| Compound | Space group | System | Method | Remark | Result | lab value |
|---|---|---|---|---|---|---|
| MgSn2O3 | R-3 | - | r2SCAN meta-GGA | - | density 4.31 g/cm³; energy above competing phases 165 meV/atom; cohesive energy 4.56 eV/atom | - |
| Pt4LaB | P6/mmm | - | r2SCAN, quasi-harmonic to first order | - | mean linear thermal expansion at 300 K by r2SCAN 9.7 10⁻⁶/K; mean linear thermal expansion from 300 to 1000 K by r2SCAN 10.2 10⁻⁶/K; mean Grüneisen parameter at 300 K by r2SCAN 2.37; thermal pressure coefficient at 300 K by r2SCAN 5.46 MPa/K | - |
| BiPd2 | I4/mmm | - | DFT (PBEsol) | - | bulk modulus 134 GPa | - |
| Cu2SrGe2 (103) | I4/mmm | slab: large | BEEF-vdW, on RPBE's structures | - | adsorption energy of H2O by BEEF-vdW -0.59 eV; adsorption energy of NH3 by BEEF-vdW -0.69 eV; adsorption energy of H2O less that of NH3 by BEEF-vdW 0.105 eV | - |
| lutetium(III) nitride | Fm-3m | - | r2SCAN meta-GGA | - | density 11.81 g/cm³; cohesive energy 6.63 eV/atom | density = 11.592 g/cm³ (X-ray) |
| Zr5O2 | C2/c | - | r2SCAN+rVV10 | - | net magnetic moment 0.0 μB/atom | - |
| AlFeHf | Cmcm | - | r2SCAN meta-GGA | - | mean energy of a set of vacancies 2.61 eV | - |
| Tb2GeCl2 | P-3m1 | - | r2SCAN+D4 | 4f levels left out | calculated band gap 0.2 eV | - |
| chalcopyrite CuAlSe2 | I-42d | (110) surface | r2SCAN meta-GGA | - | surface energy 0.5 J/m2 | - |
| ZnBe4Te5 | I-4 | - | HSE06 hybrid DFT | - | calculated band gap 2.8 eV | - |
| delafossite CuAlO2 | R-3m | (01-12) surface | r2SCAN meta-GGA | - | ionization energy 4.8 eV | - |
| TaHfC | Pnma | - | r2SCAN, harmonic | - | lowest optical phonon at Γ (negative if imaginary) by r2SCAN 46 cm⁻¹; highest phonon at Γ without the LO shift by r2SCAN 667 cm⁻¹; lowest phonon among the waves that double the cell (negative if imaginary) by r2SCAN 38 cm⁻¹; most imaginary phonon (negative, or 0 if there is none) by r2SCAN 0 cm⁻¹; top of the phonon spectrum by r2SCAN 667 cm⁻¹; mean phonon frequency by r2SCAN 297 cm⁻¹ | - |
| Tb3WO6(BO3) | P63 | - | r2SCAN meta-GGA | - | volume 12 Å³/atom | - |
| ordered Hg0.2Cd0.8Te | I-4m2 | - | r2SCAN+rVV10 | - | shear modulus 14 GPa; Young's modulus 37 GPa | - |
| BaGd2O4 | Pnma | - | r2SCAN (on a learned potential's structures, which DFT didn't relax again where its forces were small, with any size correction from that potential's own relaxations) | - | migration barrier for interstitial H along the easiest path 0.416 eV | - |
| FeHf48Mg15N16 | Fmm2 | nonmagnetic calculation | r2SCAN meta-GGA | - | volume 18 Å³/atom | - |
| SrHfB2O6 | R-3 | - | an optimally tuned hybrid with spin-orbit coupling | - | calculated band gap 8.6 eV | - |
| BaGaBO3F2 | P6_3/m | - | r2SCAN meta-GGA | - | volume 12 Å³/atom | volume = 12.54 Å³/atom (diffraction) |
| Nb3GeC (130) | Cmcm | - | RPBE | - | adsorption energy of N by RPBE -1.52 eV | - |
| MgZn3Se4 | Pmn21 | - | r2SCAN+rVV10 | - | bulk modulus 63 GPa | - |
| HoAsSe | Pnma | - | r2SCAN+rVV10 | - | formation energy -1.7 eV/atom | - |
| Sn4Nd2La3 | P2_1/c | - | r2SCAN+rVV10 | - | bulk modulus 57 GPa | - |
| GaCdBa3 | Cmcm | - | r2SCAN+rVV10 | - | formation energy -0.3 eV/atom | - |
| Sr2FeTaO6 | C2/m | - | r2SCAN+rVV10, without spin-orbit coupling, averaged at 300 K, over all directions | - | mean hole mass 2.29 mₑ | - |
| VTa2C2 | R-3m | - | r2SCAN meta-GGA | - | volume 12 Å³/atom | - |
| Bi4Nd5Te | I4/m | - | r2SCAN+rVV10 | 4f levels left out | calculated band gap 0.0 eV | - |
| RuNbB (301) | Pmma | - | r2SCAN meta-GGA | - | work function 4.2 eV | - |
| SrCaF4 | P4/mmm | - | HSE06 hybrid DFT | - | calculated least direct gap 9.16 eV | - |
| alpha-disodium molybdate | - | - | r2SCAN meta-GGA | - | formation energy -2.2 eV/atom | formation enthalpy = -368 kcal/mol (298 K) |
| Bi3CaBa (101) | Pnna | - | r2SCAN+rVV10 | - | surface energy 0.5 J/m2 | - |
| Sr2Al2O5 | Ima2 | interstitial F | the study of a defect (r2SCAN, against HSE06's band edges, with one trapped carrier's self-interaction removed) | - | defect's formation energy in mid-gap, under the growth that favours it -0.21 eV; mid-gap cost of interstitial F from its element -4.29 eV | - |
| Ti4ScN5 (310) | I4/m | - | r2SCAN meta-GGA | - | surface energy 1.5 J/m2 | - |